LDA run on InMg5 (space group P-62m), +0.75% [0001] uniaxial strain finished: cell volume per atom = 22.3 A^3/atom
r2SCAN run on zinc-blende Si0.5Ge0.5 (space group F-43m), P = 4 GPa finished: cell volume per atom = 20.4 A^3/atom
MACE-MPA-0+D3(BJ) (machine-learned potential) run on O3-type CrNaO2, -1% [1-100] uniaxial strain (remark: not the ground state) finished: cell volume per atom = 10.5 A^3/atom
PET-OMat-S+D3(BJ) (machine-learned potential) run on AlGa5N6 (space group P-6m2) finished: cell volume per atom = 15.8 A^3/atom
PBE run on Cd6S3Se2Te (space group P31m), +1.5% uniaxial strain along [1-100] finished: cell volume per atom = 29.0 A^3/atom
PBEsol run on Cd2Mn2SeTe3 (space group Cm), +4.5% biaxial strain in the (001) plane finished: cell volume per atom = 31.3 A^3/atom
PBEsol run on rutile VO2 (space group P4_2/mnm), +1% [001] uniaxial strain finished: cell volume per atom = 9.8 A^3/atom; vs measured: unstrained VO2 (P42/mnm): volume 9.77 Å³/atom (diffraction)
PBEsol run on VNbHf2O8 (space group Cmm2), -1% [100] uniaxial strain finished: cell volume per atom = 11.5 A^3/atom
PBE run on Ni2PdCoGe4 (space group Pm) finished: cell volume per atom = 14.5 A^3/atom
PBEsol run on ZrAl2BaO6 (space group P4/mmm) finished: cell volume per atom = 10.4 A^3/atom
SevenNet-l3i5 (machine-learned potential) run on Ca3PSb (space group Pmm2) finished: cell volume per atom = 34.8 A^3/atom
MACE-MPA-0 (machine-learned potential) run on Ti2NiRu (space group P4/mmm), P = 6 GPa finished: cell volume per atom = 13.6 A^3/atom
PBE+D3(BJ) run on ordered Cd0.5Hg0.5Te (space group Pmn2_1) finished: cell volume per atom = 34.7 A^3/atom
PBEsol run on Mg3Sn (space group Pm-3m) finished: cell volume per atom = 23.2 A^3/atom
PBE run on CoRu5NbTa (space group Immm) finished: cell volume per atom = 14.4 A^3/atom
SCAN run on ordered InP0.75Sb0.25 (space group Amm2), +2.4% [010] uniaxial strain finished: cell volume per atom = 28.0 A^3/atom
PBEsol run on 2H-GaSb finished: cell volume per atom = 28.5 A^3/atom
PBEsol run on Ti2NiCoO6 (space group R3), +0.5% [0001] uniaxial strain finished: cell volume per atom = 9.9 A^3/atom
rSCAN run on ZnTe (space group F-43m), +0.8% biaxial strain in the (001) plane finished: cell volume per atom = 28.5 A^3/atom; vs measured: unstrained ZnTe (F-43m): volume 28.22 Å³/atom (diffraction)
PET-OMat-S (machine-learned potential) run on FeBi2CoO6 (space group C2/m) finished: cell volume per atom = 12.1 A^3/atom
PBE+D3 run on BiInGa2O6 (space group R-3), R-3 order with 0% unlike pairs (remark: doubtful: it relaxed to a cell whose proportions differ from the given one's by over 8%) finished: cell volume per atom = 12.8 A^3/atom
PBEsol run on Ti2HfPb3S9 (space group Cmmm) finished: cell volume per atom = 22.3 A^3/atom
PBE run on Sn8Cu3Au5 (space group C2/m) finished: cell volume per atom = 22.1 A^3/atom
LDA run on PbSi7C8 (space group P3m1), P = 12 GPa finished: cell volume per atom = 10.5 A^3/atom
r2SCAN+D3(BJ) run on GeHg2SnO5 (space group P3m1) finished: cell volume per atom = 14.5 A^3/atom
PBEsol run on L11 CuNi finished: cell volume per atom = 10.8 A^3/atom
revPBE run on GaIn2Te3 (space group P-3m1) finished: cell volume per atom = 30.3 A^3/atom
LDA run on Cd2SSe (space group I212121) finished: cell volume per atom = 25.9 A^3/atom
PET-OMat-S (machine-learned potential) run on NbAlC2 (space group P6_3mc) finished: cell volume per atom = 13.3 A^3/atom
r2SCAN run on AgLuO2 (space group I41/amd) finished: cell volume per atom = 13.7 A^3/atom
GFN1-xTB (tight binding) run on ReMo3S8 (space group Imm2) (remark: doubtful: it relaxed to a cell whose proportions differ from the given one's by over 8%) finished: cell volume per atom = 17.7 A^3/atom
PBEsol run on WMo2 (space group C2/m), -2% biaxial strain in the (001) plane finished: cell volume per atom = 15.1 A^3/atom